DFT results

Within PBEsol, Cs2GeF6 (Fm-3m) (remark: without LO-TO splitting) is found to have a highest optical phonon frequency at Γ of 570 cm^-1. Experimentally, it has a highest zone-centre phonon of 614 cm⁻¹ (powder, Raman).

Within rVV10, C12H11Cl3CoN6 (P-1) is found to have a net magnetization of 0.1 Bohr magnetons per atom.

Within MS-PBEl, Au6CdAs (Pmm2) is found to have a formation energy per atom of 0.0 eV atom⁻¹.

Within HSE06, ZrPdSi (Pnma) (at p = 4 GPa) is found to have a calculated band-gap energy of 0.0 eV.

Within r²SCAN, Y4HfRh5 (P4/mmm) is found to have a unit-cell parameter a of 3.337 Å, a lattice constant c of 17.40 Å, a mass density of 8.984 g/cc and a mean nearest-neighbor separation of 2.887 Å.

Au2GeSe3 (Cc) was studied in r²SCAN (remark: doubtful), where its effective mass of electrons equals 1.10 mₑ.

LaF3 (P63/mmc) (uniaxial strain ε = +1% along [0001]) was studied in PBEsol, where its unit-cell parameter a equals 4.115 Å, its lattice constant c equals 7.355 Å, its mass density equals 6.031 g/cc, its mean nearest-neighbor separation equals 2.401 Å, its shortest center-to-vertex distance in the F coordination polyhedron equals 2.376 Å and its longest F bond length in the first coordination shell equals 2.685 Å. Experiment gives unstrained LaF3 (P-3c1) a density of 5.94 g/cm³ (given as specific gravity). Experiment gives unstrained LaF3 (tysonite, hexagonal, P63/mmc) a = 4.148, c = 7.354 Å.

TaPtCu2 (Pmmn) was studied in r²SCAN, where its density of states within about 0.2 eV of the Fermi energy equals 0.409 states/eV per atom.

Within N12-SX, Mg2TiSiN4 (Pm) is found to have a calculated band-gap energy of 4.2 eV.

ordered Ta0.5Nb0.5As0.5P0.5 (Cm) (strained +1.5% in shear between [100] and [010]) was studied in r²SCAN, where its energy relative to the unstrained structure equals 1.225 meV/atom and its τ_shear equals 1.567 GPa.

Within r²SCAN, ZnSb2O6 (C2/m) (at p = 15 GPa) is found to have a volume of 11 A^3/atom. When ZnSb2O6 (P42/mnm) at ambient pressure is measured, the volume is 11.19 Å³/atom (diffraction).

Within MACE-MPA-0 (machine-learned potential), ZrNiSi3 (Cmmm) is found to have an incompressibility of 141 GPa.

IrRhNi2Al4 (R-3m) was studied in HSE06, where its density of states within about 0.2 eV of the Fermi energy equals 0.450 states/eV per atom.

Within HSE06, Sc3TiSn2N2 (P3m1) ((0001) in-plane biaxial strain of -0.8%) is found to have a density of states within about 0.2 eV of the Fermi energy of 0.299 states/eV per atom, an energy relative to the unstrained structure of 1.939 meV/atom and an average in-plane stress (σ_xx + σ_yy)/2 (tensile > 0) of -2.473 GPa.

Within PBEsol, TiRh (Pmma) is found to have an incompressibility of 208 GPa.

CuWO3F2 (P21/m) (at p = 8 GPa) was studied in r²SCAN, where its volume equals 12 A^3/atom.

Within SG4, In5Ga2As7 (R3m) is found to have a formation energy per atom of -0.2 eV atom⁻¹.

Within optB88-vdW, RuPt (Pm-3m) is found to have a density of states within about 0.2 eV of the Fermi energy of 1.506 states/eV per atom and a ⟨v_F⟩ of 3.858 10⁵ m/s.

Within SevenNet-l3i5 (machine-learned potential), CaCuFeGe2 (I-4m2) ((001) in-plane biaxial strain of +2.4%) (remark: not the ground state) is found to have a volume of 18 A^3/atom.

Within MGGAC, Mn2PtPdNi2 (P4/mmm) is found to have a density of states within about 0.2 eV of the Fermi energy of 0.493 states/eV per atom, a spin polarization around the Fermi energy of -39.30 % and a maximum local spin moment of 3.924 μ_B.

Pb2B2SiO7 (P-421m) (lattice parameters set to Ca2B2SiO7 values) was studied in r²SCAN, where its effective mass of electrons equals 0.36 mₑ.

Rb2FeF5 (P4/mmm) (uniaxial strain ε = +1.5% along [001]) was studied in PBEsol, where its net magnetization equals 0.0 Bohr magnetons per atom.

Fe3Al2Si (P-3m1) (-1% biaxial strain in the (0001) plane) was studied in TASK, where its density of states within about 0.2 eV of the Fermi energy equals 0.740 states/eV per atom, its spin polarization around the Fermi energy equals -66.67 % and its maximum local spin moment equals 0.907 μ_B.

Within r²SCAN, SrP3 (C2/m) (at 3 GPa) is found to have an optical reflectance for 589 nm light of 34.03 %, an index of refraction at 589 nm of 3.707, an extinction coefficient k at 589 nm of 0.566, an index of refraction at 193 nm of 2.076 and an extinction coefficient k at 193 nm of 2.262.